Computed values

[HSE06+D3] LiH3NI (space group P2_1, monoclinic): computed smallest direct gap = 5.177 eV
[PET-OMat-S (machine-learned potential)] MnNi2Al4 (space group R-3m, rhombohedral): volume = 13.5 Å³ per atom
[BLYP+D3] LuAgS2 (space group I4_1md, tetragonal), under 1.5 GPa (remark: doubtful): hole mass (harmonic mean over directions) = 0.477 m_e
[r2SCAN+D3(BJ)] COTe (space group R3m, rhombohedral), under 1 GPa (remark: without LO-TO splitting): highest zone-center phonon frequency = 1967 cm⁻¹
[HSE06 hybrid DFT] PdNiGe2 (space group P21/m), -3.6% uniaxial strain along [001]: density of states within about 0.2 eV of the Fermi level = 0.223 states/eV per atom, uniaxial stress, positive in tension = -3.628 GPa
[DFT (PBEsol)] Zr3C4 (space group Immm), on the lattice of Zr3B4: density of states within about 0.2 eV of the Fermi level = 0.352 states/eV per atom
[DFT (PBEsol)] BaPbAg2Te2F2 (space group P4mm, tetragonal): hole mass (harmonic mean over directions) = 1.021 m_e
[r2SCAN+D3(BJ)] carbon dioxide-III, under 6 GPa: volume = 10.8 Å³ per atom [measured: CO2 (Pa-3) at ambient pressure: volume 14.82 Å³/atom (150 K, diffraction)]
[DFT (PBEsol)] NaRhS2 (space group R-3m, rhombohedral): hole mass (harmonic mean over directions) = 1.346 m_e, shear modulus (Hill average) = 36.10 GPa, Young's modulus (Hill average) = 92.82 GPa, elastic constant C11 = 164.2 GPa, elastic constant C12 = 55.89 GPa
[DFT (PBEsol)] Mo4Rh8Co3Ni (space group Cm, monoclinic), (010)-plane biaxial strain: -1%: density of states within about 0.4 eV of the Fermi level = 0.839 states/eV per atom, spin polarisation near the Fermi level = -1.94 %, largest spin moment on one atom = 0.721 μB, energy relative to the unstrained cell = 4.610 meV/atom, mean in-plane stress, positive in tension = -5.721 GPa
[DFT (PBEsol)] strontium indate (space group Ama2, orthorhombic), under biaxial strain of +1.5% in the (001) plane, other dimensions fixed: computed smallest direct gap = 1.340 eV [measured: SrIn2O4 (Pnma): optical gap 3.8 eV (from a Tauc plot, at an unstated temperature, by diffuse reflectance, on a powder)]
[DFT (PBEsol)] MnSn6 (space group Cmcm, orthorhombic), under 2 GPa: volume = 23.4 Å³ per atom